Calculated properties

hexagonal FeGe (P6/mmm), -1.5% uniaxial strain along [0001]
functional: MACE-MPA-0 (machine-learned potential)
volume: 14.0 Å³ per atom
measured: unstrained FeGe (P213): volume 12.89 Å³/atom (diffraction)

PbHgSe2 (Amm2, No. 38)
functional: LDA
volume: 24.2 Å³ per atom

Na3Ag3Sb2 (R-3m)
functional: r²SCAN
volume: 25.8 Å³ per atom

Co3Al2 (P4/mmm), +0.5% biaxial strain in the (001) plane
functional: MEAM (force field)
volume: 11.6 Å³ per atom